First-principles data

Calculations on anti-Ruddlesden-Popper Sr4Sb2O (I4/mmm) with MACE-MPA-0+D3(BJ) (machine-learned potential) yield a compression modulus of 44 GPa.
Calculations on Hg1 Li3 (Fm-3m) (+1.6% biaxial strain in the (110) plane) with MACE-MPA-0 (machine-learned potential) yield an atomic volume of 18.1 Å3/atom. Measurements on unstrained Hg1 Li3 (Fm-3m) find a volume of 17.65 Å³/atom (diffraction).
With GGA-PBE, we obtain for ordered Sc0.5In0.5N (R-3m) (-1.5% uniaxial strain along [0001]) a calculated Eg (direct) of 2.349 eV.
Calculations on Sc2InGaO6 (R3) (-0.75% biaxial strain in the (10-10) plane) with GGA-PBE yield a calculated E_gap of 3.15 eV.
With LAK, we obtain for Bi2 Pt1 (P-3m1) an atomic volume of 31.4 Å3/atom. Experiment gives Bi2 Pt1 (Pa-3) a volume of 25.09 Å³/atom (diffraction).
Calculations on fcc Ir with r²SCAN+rVV10 yield an elastic stiffness c44 of 283.9 GPa. Measurements on it find a C44 of 256 GPa (single crystal, 300 K).
With GGA-PBE, we obtain for gamma-Si3N4 a calculated E_gap of 3.34 eV. When it is measured, the band gap is 4.8 eV (c (cubic)).
With GGA-PBEsol, we obtain for Rb1 S1 Se1 Ti1 (Pmm2) a density of states N(E) averaged over approximately EF ± 0.2 eV of 0.644 states/eV per atom, a Fermi-surface average of vF of 1.319 10⁵ m/s, a spin polarization P close to the Fermi level of 84.32 % and a maximum atom-resolved spin moment of 0.843 μB.
Calculations on a sheet of HfZrSe4 with DFT-LDA yield an ionization potential (IP) of 5.71 eV.
Calculations on Y2TaNbO8 (Pnc2) with GGA-PBEsol yield a calculated Eg (direct) of 3.082 eV.
Calculations on ordered Sn0.375Si0.125Ge0.5 (Cm) with GGA-PBE yield a shortest Sn–X distance (X in the first shell) of 2.607 Å and a distance from tin to the furthest atom in its first coordination sphere of 2.807 Å.
With DFT-LDA, we obtain for S5 V2 (Cmmm) (at 1.5 GPa) a calculated E_gap of 0.00 eV.